orthorhombic germanium(II) sulfide [Pnma], -1.2% biaxial strain in the (100) plane
functional: revPBE
directionally averaged hole effective mass (harmonic mean): 0.472 m_e
observed: unstrained GeS (orthorhombic layered, Pnma): hole mass = 1.59 m_e (along b, 77 K, ARPES)

AlB3N4 [Imm2], at 3 GPa
functional: r2SCAN+D3(BJ)
remark: doubtful
directionally averaged hole effective mass (harmonic mean): 1.126 m_e

monoclinic Al3La3N2O6 [Cm]
functional: PBEsol
directionally averaged hole effective mass (harmonic mean): 3.692 m_e

delafossite copper(I) aluminate [R-3m], -0.8% biaxial strain in the (0001) plane
functional: WC
remark: doubtful
directionally averaged hole effective mass (harmonic mean): 1.101 m_e
observed: unstrained CuAlO2 (delafossite 3R, R-3m): hole mass = 0.6 m_e (single crystal, in the basal plane, 300 K, ARPES)

rhombohedral ordered Ga1.5Al0.5O3 [R3], +3.6% uniaxial strain along [11-20]
functional: PBEsol
remark: doubtful
directionally averaged hole effective mass (harmonic mean): 1.447 m_e

tetragonal PbSiS4 [I-4], at 1.5 GPa
functional: PBEsol
directionally averaged hole effective mass (harmonic mean): 0.579 m_e

tetragonal HfSnO2S [P4/mmm], at 6 GPa
functional: PBEsol
directionally averaged hole effective mass (harmonic mean): 0.096 m_e

In2GaAlO6 [Cm]
functional: PBE+D3(BJ)
remark: doubtful
directionally averaged hole effective mass (harmonic mean): 3.731 m_e